Calculated properties

Formula  Symmetry  Case  Method  Remark  Result  measured
Ni3Fe  Pmmm, orthorhombic  -  PBE  -  mass per unit volume 8.676 g/cm³; average nearest-neighbor distance 2.488 Å; cell parameter a 2.496 Å; lattice parameter b 3.542 Å; unit-cell edge length c 5.021 Å; average nearest-neighbor distance at the 12-coordinate Fe site 2.509 Å  -
Co4CaO8  R-3m, rhombohedral  ε_[0001] = +2%, uniaxial  PBE  -  net magnetization 0.2 Bohr magnetons per atom  -
alpha-Ca2SiO4  P-3m1, trigonal  -  LDA  -  calculated VBM–CBM gap 4.1 eV  -
Ga3InAs2Sb2  Pm, monoclinic  (001)-plane biaxial strain: -1%  PBE  -  maximum distance from Ga to its first-shell neighbors 2.714 Å; ε_⊥ (normal to the (001) plane) 0.514 %  -
W2NaO4  Fd-3m, cubic  under 3 GPa pressure  PET-OMat-S (machine-learned potential)  -  V/N 14 Å3/atom  -
AlFeBi2O6  R3, rhombohedral  [1-100]–[0001] shear strain: +6.75%  PBE+U  -  largest atomic spin magnetic moment 3.894 μB  -
LiPdGa2  Fm-3m  -  r2SCAN  -  V/N 14 Å3/atom  volume 13.87 Å³/atom (diffraction)
Pd3Pt3GeSi2  P-62m, hexagonal  -  PET-OMat-S (machine-learned potential)  -  E_f -0.6 eV/atom  -
GeSb2STe3  -  two-dimensional structure, uniaxial strain of -0.8% parallel to the shortest primitive vector  HSE06  doubtful  E_vac − E_VBM 4.5 eV  -
Nb2W2SeTe7  Pm, monoclinic  -  PET-MAD-S 1.6 (machine-learned potential)  doubtful: it includes the strain energy of another functional's geometry  E_f -0.4 eV/atom  -
AgAu2  Cmcm  -  PET-OMat-S (machine-learned potential)  -  V/N 18 Å3/atom  -
WV3O8  C2/m  -  PBEsol  -  net magnetization 0.4 Bohr magnetons per atom  -
TaGaBa2N4  P4mm, tetragonal  -  PBEsol  -  calculated VBM–CBM gap 0.7 eV  -
ordered GeSe0.75Te0.25  P4mm, tetragonal  -  rev-vdW-DF2  -  CBM effective mass 0.20 mₑ  -
Ni6HfSi6  P6/mmm, hexagonal  -  PBE  -  E_f -0.5 eV/atom  -
SnP3  R-3m, rhombohedral  ε_[0001] = +3%, uniaxial  PET-OMat-S (machine-learned potential)  -  V/N 22 Å3/atom  unstrained SnP3 (R-3m): volume 20.65 Å³/atom (diffraction)
Na4AsBr  I4/mmm, tetragonal  (001)-plane biaxial strain: -3%  PBE  -  energy relative to the unstrained structure 8.598 meV/atom; mean in-plane normal stress in the tension-positive convention -1.428 GPa  -
IrSbSe  Pca2_1, orthorhombic  -  SCAN  -  calculated min. direct gap 1.428 eV  -
IrAl  R-3m, rhombohedral  -  PBE  -  V/N 14 Å3/atom  -
Fe2GdSi2  I4/mmm, tetragonal  -  PBEsol  -  net magnetization 1.4 Bohr magnetons per atom  -
BiCuK2Br6  Fm-3m, cubic  under 1 GPa pressure  PBE  -  harmonic average of the effective mass of holes over crystal directions 0.385 mₑ  -
Al  Fm-3m  -  PBE  -  V/N 16 Å3/atom  volume 16.60 Å³/atom (diffraction)
ordered Mg0.25Zn0.75O  P3m1, trigonal  ε_[0001] = +2%, uniaxial  GLLB-SC  -  CBM effective mass 0.30 mₑ  -
Al2Ga3BN6  Cm, monoclinic  under 2 GPa pressure  SevenNet-0 (machine-learned potential)  -  V/N 10 Å3/atom  -